| crystal | space group | system | expt. | method | remark | result |
|---|---|---|---|---|---|---|
| Al₂Pd₁₃ | C2/m, monoclinic | - | - | r²SCAN | - | volume 14.7 Å³ per atom |
| SrMgP2O7 | P21/c | - | - | an estimate of Ce³⁺'s light (r²SCAN+U ΔSCF and a learned potential's force constants, scaled to measurement) | - | estimated energy of Ce³⁺'s 5d-4f emission 3.89 eV |
| Tl₂TeS₄ | C2/m, monoclinic | - | - | r²SCAN+rVV10 | - | volume 26.3 Å³ per atom |
| Cs₃GeSe₃ | C2/c, monoclinic | - | - | r²SCAN+rVV10 | - | formation energy -1.21 eV per atom |
| ZnSr₃ | P4/mmm, tetragonal | - | - | r²SCAN+rVV10 | - | volume 41.1 Å³ per atom |
| Li2B2Se5 | Cmcm | (112) surface | - | r²SCAN+rVV10 | - | surface energy 0.25 J/m² |
| OsV₆Si | Pm3̄, cubic | (321) surface | - | r²SCAN | - | surface energy 3.11 J/m² |
| ZrSr₄O₆ | R3̄c, rhombohedral | - | - | r²SCAN | - | theoretical least direct gap 4.19 eV |
| DyRbO₂ | R3̄m, rhombohedral | - | - | r²SCAN | 4f levels left out | theoretical band gap 4.10 eV |
| Ti₆ZnN₄ | Cmcm, orthorhombic | - | - | r²SCAN | - | bulk modulus 215 GPa |
| K₂In₂B₂P₄O₁₈H₂ | P1̄, triclinic | - | - | r²SCAN | - | depth of the self-trapped hole's level 2.30 eV; hole self-trapping energy 0.949 eV |
| calcium metaborate(I) | - | - | density = 2.702 g/cm³ (I) | r²SCAN | - | density 2.72 g/cm³; energy above competing phases 17 meV/atom; cohesive energy 6.58 eV/atom |
| Al₂Pr₂Ge | Cmcm, orthorhombic | - | - | r²SCAN | - | volume 24.8 Å³ per atom |
| UPbF₆ | Fm3̄m, cubic | (210) surface | - | r²SCAN+rVV10 | - | ionization energy 5.00 eV |
| NaHf5N6 | C2/m | - | - | r²SCAN | - | formation energy -1.78 eV per atom |
| GaSb24As7S48 | Cm | - | - | r²SCAN+rVV10 | - | magnetic moment 0.00 μB per atom |
| Ni₂Ti₄P₃ | Amm2, orthorhombic | boron in an interstitial position | - | r²SCAN | - | binding energy of one added B atom -0.97 eV; volume that one added B atom takes up 10.4 Å³; change of the cell's net moment with one B atom added 0.00 μB |
| AlTi₂O | P6₃/mmc, hexagonal | (101̄2) surface | - | r²SCAN | - | surface energy 1.88 J/m² |
| Zn₂₄PbCa₇O₃₂ | P1, triclinic | spin polarisation off | - | B3LYP | - | formation energy -1.91 eV per atom |
| W₂AgErO₈ | C2/m, monoclinic | - | - | DD-r²SCANH | 4f levels left out | theoretical band gap 5.24 eV |
| AuZr | P4/mmm, tetragonal | (100) surface | - | r²SCAN+rVV10 | - | work function 4.23 eV |
| MgNi2Sb | P63/mmc | (0001) surface, no spin | - | r²SCAN | - | work function 3.37 eV |
| Mg2Si5N8 | Cc | - | - | HSE | - | theoretical least direct gap 4.78 eV |
| LiMnPO4 | Pnma | - | density = 3.34 g/cm³ (lithiophilite, specific gravity) | r²SCAN+U | - | density 3.46 g/cm³; energy above competing phases -14 meV/atom |